orthorhombic BaI<sub>2</sub> (Pnma) by HSE => computed band gap 4.19 eV
Ba4CaZr3O11 (Amm2) by HSE => computed band gap 4.49 eV
NaTlCl2 (R-3m) by HSE => computed band gap 3.82 eV
Mg<sub>2</sub>AlF<sub>7</sub> (Cm) by HSE => computed band gap 8.61 eV
Ba<sub>3</sub>Mn<sub>2</sub>Ni<sub>4</sub>As<sub>6</sub> (Fmmm) by r²SCAN => computed band gap 0.00 eV
La2PtAu (Amm2) by r²SCAN => computed band gap 0.00 eV
PdSeCl (C2/m), start: r²SCAN by GW (G0W0@r2SCAN) => computed band gap 1.34 eV
PtPS (C2/c) by HSE => computed band gap 2.56 eV
Sr2VMoO6 (I4/m) by r2SCAN+U => computed band gap 0.66 eV
Rb<sub>2</sub>BeF<sub>4</sub> (Pnma) by PBE0 => computed band gap 9.68 eV
rock-salt SnSe (Fm-3m) by HSE => computed band gap 0.00 eV; vs observed: SnSe (orthorhombic (GeS-type, Pnma)): band gap 0.99 eV (single crystal, 20 K, x-polarised optical absorption)
TlCoCl3 (R-3c) by HSE => computed band gap 3.99 eV
CaIrO3-type NaMgF<sub>3</sub> by HSE => computed band gap 9.25 eV
CeFe8Ni4 (I4/mmm) by r²SCAN => computed band gap 0.00 eV
Li<sub>2</sub>Mn<sub>2</sub>OSe<sub>2</sub> (I4/mmm) by r2SCAN+rVV10 => computed band gap 1.30 eV
CsNaCd<sub>2</sub>Te<sub>3</sub> (P222<sub>1</sub>) by HSE => computed band gap 1.87 eV